First-principles data

Experimentally, MgBaSi (P4/nmm) has a volume of 27.88 Å³/atom (diffraction). MgBaSi [P4/nmm] was studied in rev-vdW-DF2, where its volume per atom equals 27.8 Å³/atom.
Within r²SCAN+rVV10, Bi<sub>2</sub>Ba [P2<sub>1</sub>/c] (without spin polarization) is found to have a volume per atom of 40.3 Å³/atom.